Calculated properties

Compound	Symmetry	experiment	Method	Remark	Result
marokite (CaMn₂O₄)	-	-	LDA	-	energy of formation -2.31 eV/atom
layered LiCoO₂	R3̄m	-	r²SCANh	-	highest phonon at Γ with LO-TO splitting 727 cm⁻¹
chalcopyrite CuInSe2	I-42d	shear modulus 21.81 GPa (polycrystal, 295 K, from pulse-echo speeds of sound), Young's modulus 58.94 GPa (polycrystal, 295 K, from pulse-echo speeds of sound), Poisson's ratio 0.35 (polycrystal, 295 K, from pulse-echo speeds of sound)	rVV10	-	isotropic shear modulus 19.6 GPa; isotropic Young's modulus 52.4 GPa; isotropic Poisson's ratio 0.337; elastic constant C11 68.7 GPa; elastic constant C12 46.1 GPa; elastic constant C13 46.0 GPa
Ag₅IO₆	R3̄c	band gap 1.4 eV (optical)	r²SCAN, corrected for spin-orbit coupling	-	calculated band gap 0.31 eV
CdSb	Pbca	a = 6.47 Å (300 K, on the paper's own axes)	optB88-vdW	-	lattice constant a 6.607 Å; lattice constant b 8.371 Å; lattice constant c 8.674 Å
YNiC2	Amm2	-	HSEsol	-	volume 11.7 Å³/atom
α-Co₂SiO₄	-	formation enthalpy -1411 kJ/mol (orthorhombic)	rev-vdW-DF2	-	energy of formation -1.62 eV/atom
Cs2KMnF6	Fm-3m	-	r²SCAN+rVV10	-	volume 18.0 Å³/atom
Li(H2SeO3)(HSeO3)	Pc	volume 10.77 Å³/atom (diffraction)	revPBE+D3	-	volume 10.8 Å³/atom
Ni₂SiO₄	Fd3̄m	a = 8.043 Å (γ (spinel), 296 K, X-ray diffraction)	vdW-DF-cx	-	lattice constant a 8.044 Å
bixbyite In2O3	Ia-3	bulk modulus 178.9 GPa (cubic)	rVV10	-	bulk modulus 144 GPa
chalcopyrite ZnGeAs2	I-42d	-	r2SCAN	-	isotropic Poisson's ratio 0.241; elastic constant C11 111 GPa; elastic constant C12 49.5 GPa; elastic constant C13 50.6 GPa; elastic constant C44 57.0 GPa; elastic constant C66 55.8 GPa
galena (PbS)	-	bulk modulus 58.6 GPa (295 K, Voigt-Reuss-Hill average of measured elastic constants)	r²SCAN+rVV10	-	bulk modulus 61 GPa
A15 V3Ga	Pm-3n	-	revPBE+D3	-	volume 12.8 Å³/atom
orthorhombic SiS₂	Ibam	-	HSEsol	-	calculated band gap 4.02 eV
Y3Ga5O12	Ia-3d	a = 12.277 Å (cubic)	r²SCANh	-	lattice constant a 12.251 Å
tetragonal EuVO₄	I4₁/amd	-	revPBE+D3	-	volume 14.2 Å³/atom
m-HfO₂	-	formation enthalpy -1145 kJ/mol (298 K, Barin thermochemical tables)	PBEsol	-	energy of formation -3.59 eV/atom
gray As	-	volume 21.52 Å³/atom (299 K, diffraction)	AM05	-	volume 20.9 Å³/atom
Na₂CdSnS₄	C2	-	LAK	-	energy of formation -1.00 eV/atom
YNi₂B₂C	I4/mmm	C11 279.4 GPa (77 K, ultrasonic phase method), C12 143.9 GPa (77 K, ultrasonic phase method), C13 125 GPa (300 K, ultrasound)	LAK	-	isotropic shear modulus 82.2 GPa; isotropic Young's modulus 214 GPa; isotropic Poisson's ratio 0.302; elastic constant C11 280 GPa; elastic constant C12 139 GPa; elastic constant C13 127 GPa
sodalite-type Ca₄Al₆WO₁₆	I4̄3m	a = 9.29 Å (diffraction)	PBE+D3	D3 may have made this false	lattice constant a 9.383 Å
ferroelectric LiNbO₃	-	refractive index 2.286 (trigonal, at 633 nm), size of the birefringence 0.09 (single crystal, at 589 nm)	PBE	of the electrons alone, at long wavelengths	refractive index 2.29; birefringence 0.0668
EuBiW₂O₉	Pnma	-	r²SCAN+D3	-	energy of formation -2.39 eV/atom